According to OFR2, RbCrSe2 [No. 166] (on the lattice of CsCrSe2) has a largest local magnetic moment (spin contribution) of 3.095 Bohr magnetons.
In the lab, unstrained Pb2CoTeO6 (monoclinic ordered double perovskite, P21/c) shows an ordered moment of 2.43 μB (for Co, 5 K, neutron powder diffraction). According to HSE06, Pb2CoTeO6 [No. 148] (+2.4% uniaxial strain along [0001]) has a largest local magnetic moment (spin contribution) of 2.750 Bohr magnetons, a strain-induced change in total energy of 3.561 meV/atom and a σ (uniaxial, tension positive) of 3.709 GPa.
According to LDA, GeTiSe3 [No. 148] (remark: doubtful) has a largest local magnetic moment (spin contribution) of 0.000 Bohr magnetons.
At the r2SCAN level, Fe2P2N3Br3 [No. 1] shows a largest local magnetic moment (spin contribution) of 3.456 Bohr magnetons.
At the LDA level, C30H15IN9 [No. 1] (at 1 GPa) shows a largest local magnetic moment (spin contribution) of 0.000 Bohr magnetons.
At the HSE06 level, Cs2LiVI6 [No. 164] (+3% uniaxial strain along [0001], other dimensions held) shows a largest local magnetic moment (spin contribution) of 1.994 Bohr magnetons.
According to r²SCAN+rVV10, FeBi2F8 [No. 12] has a largest local magnetic moment (spin contribution) of 3.522 Bohr magnetons.
According to r²SCAN+D3(BJ), TiVPtS6 [Cm] (on the lattice of TiVPtSe6) has a largest local magnetic moment (spin contribution) of 1.251 Bohr magnetons.
According to r2SCAN, Mn6Te5S [No. 146] (+0.8% uniaxial strain along [11-20]) has a largest local magnetic moment (spin contribution) of 4.398 Bohr magnetons, a strain-induced change in total energy of 0.317 meV/atom and a σ (uniaxial, tension positive) of 0.549 GPa.
According to HSE06, MgMn3SSe3 [P3m1] (on the lattice of MgZn3SSe3) has a largest local magnetic moment (spin contribution) of 4.511 Bohr magnetons.
According to PBEsol, GdCN2F [Cmcm] (on the lattice of LaCN2F) has a largest local magnetic moment (spin contribution) of 6.793 Bohr magnetons.
At the PBEsol level, BaMo2O4 [Imma] shows a largest local magnetic moment (spin contribution) of 1.744 Bohr magnetons.
At the HSE12s level, SnTaVS6 [No. 149] shows a largest local magnetic moment (spin contribution) of 1.815 Bohr magnetons.
At the PBEsol level, CoAg3Cu2 [C2/m] (spins parallel) shows a largest local magnetic moment (spin contribution) of 1.510 Bohr magnetons, a mean density of states in a window of roughly ±0.4 eV centred on EF of 0.704 states/eV per atom and a near-EF spin polarization of -56.10 %.
At the vdW-DF-cx level, caesium hexafluoromanganate(IV) [No. 164] shows a largest local magnetic moment (spin contribution) of 2.618 Bohr magnetons.
At the GAM level, SrV10O15 [Cmce] (+3% uniaxial strain along [010]) shows a largest local magnetic moment (spin contribution) of 2.222 Bohr magnetons.
At the optPBE-vdW level, Ru2Ir9Co [No. 123] (+1% biaxial strain in the (100) plane, other dimensions held) (remark: doubtful) shows a largest local magnetic moment (spin contribution) of 0.682 Bohr magnetons.
At the LC-ωPBE level, Cu2GaVS4 [No. 82] shows a largest local magnetic moment (spin contribution) of 1.890 Bohr magnetons.
According to LDA+U, VSe [Cmcm] (+3% uniaxial strain along [010], other dimensions held) has a largest local magnetic moment (spin contribution) of 2.575 Bohr magnetons.
At the CAM-B3LYP level, CuAs2O6 [P-1] (-1.6% uniaxial strain along [010]) shows a largest local magnetic moment (spin contribution) of 0.730 Bohr magnetons.
According to LDA (VWN), Ta3Ni [No. 223] (on the lattice of Ta3Ru) has a largest local magnetic moment (spin contribution) of 0.000 Bohr magnetons.
According to HSE06, CsNiO2 [No. 63] (spins ferromagnetic) has a largest local magnetic moment (spin contribution) of 0.551 Bohr magnetons.
According to HSE06, Ca2RuAsO6 [No. 12] has a largest local magnetic moment (spin contribution) of 0.826 Bohr magnetons.
At the PBEsol level, U4Te3O4 [I4/mmm] (+3% uniaxial strain along [001]) shows a largest local magnetic moment (spin contribution) of 1.895 Bohr magnetons, a strain-induced change in total energy of 2.333 meV/atom and a σ (uniaxial, tension positive) of 1.001 GPa.
At the WC level, Ag2Cr3TaS8 [R-3m] (spins up-up-down) shows a largest local magnetic moment (spin contribution) of 2.651 Bohr magnetons and a relative energy (ferromagnetic start = 0) of 21.35 meV per Cr atom.
According to MS-PBEl, GdCuF6 [R-3m] (on the lattice of LaCuF6) has a largest local magnetic moment (spin contribution) of 6.824 Bohr magnetons.
At the r2SCAN level, MnCoF6 [R-3] shows a largest local magnetic moment (spin contribution) of 2.768 Bohr magnetons.
According to HSEsol, infinite-layer GdNiO2 (at 12 GPa) has a largest local magnetic moment (spin contribution) of 6.976 Bohr magnetons.
According to MS1, gadolinium disilicate [No. 12] has a largest local magnetic moment (spin contribution) of 6.821 Bohr magnetons.
According to LDA+U, SrCrF4 [No. 140] (spins ferromagnetic) has a largest local magnetic moment (spin contribution) of 3.568 Bohr magnetons.
At the TM level, CrFBr2 [Immm] (on the lattice of CrFCl2) shows a largest local magnetic moment (spin contribution) of 2.835 Bohr magnetons.
Experiment gives MgV2O4 (tetragonally distorted spinel, I-4m2) an ordered moment of 0.47 μB (for V, neutron diffraction). According to HSE06, MgV2O4 [No. 63] has a largest local magnetic moment (spin contribution) of 1.844 Bohr magnetons.